beta-Mn2V2O7 [C2/m]
functional: PBEsol+U
maximum local spin moment: 4.370 μ_B
measured: Mn2V2O7 (alpha, triclinic, P-1): ordered moment = 5.19 μB (single crystal, for Mn, 4 K, single-crystal neutron diffraction refinement)

Ga3P2As [I-4m2, #119], neutral V_P defect, supercell size: 30 atoms
functional: r2SCAN meta-GGA
maximum local spin moment: 0.061 μ_B

rhombohedral Al4C3 [R-3m, #166], neutral V_C defect (6-fold site), supercell size: 49 atoms
functional: WC
maximum local spin moment: 0.177 μ_B

WV2MoO10 [P-4, #81]
functional: DFT (PBE)
maximum local spin moment: 0.899 μ_B

weberite-type Na2NiGaF7
functional: optB88-vdW
remark: not the ground state
maximum local spin moment: 1.687 μ_B

SrTiO3 [R3m, #160], vanadium on the titanium site, with 14.3% vanadium
functional: DFT (PBE)
maximum local spin moment: 0.757 μ_B

Nd2CuO4 [I4/mmm]
functional: HSE06 hybrid DFT
remark: doubtful
maximum local spin moment: 2.821 μ_B
measured: ordered moment = 1.3 μB (for Nd, roughly, at 0.4 K, by neutron scattering, on a single crystal)

CePtSi2 [Cmcm], (001) surface, 8.5 Å film
functional: DFT (PBE)
maximum local spin moment: 0.667 μ_B

rhombohedral GdOF
functional: DFT (PBEsol)
maximum local spin moment: 6.784 μ_B

GeCr2SiTe6 [R3, #146]
functional: SCAN
maximum local spin moment: 3.294 μ_B

(001) rutile VO2 surface [P42/mnm, #136], 7.1 Å thin film
functional: PBE+U
maximum local spin moment: 1.232 μ_B

(11-20) CuCrS2 surface [R3m, #160], 3.5 Å thin film
functional: DFT (PBE)
maximum local spin moment: 3.226 μ_B

(0001) EuCd2As2 surface [P-3m1, #164], 21.8 Å thin film
functional: DFT (PBEsol)
maximum local spin moment: 6.781 μ_B

(100) VNbO4 surface [Imm2, #44], 5.9 Å thin film
functional: HSE06+D3(BJ)
maximum local spin moment: 1.341 μ_B

CuCrBr4 [P2/m]
functional: HSE06 hybrid DFT
maximum local spin moment: 3.008 μ_B

FeGa2F9 [P-3m1, #164]
functional: LDA+U
maximum local spin moment: 4.261 μ_B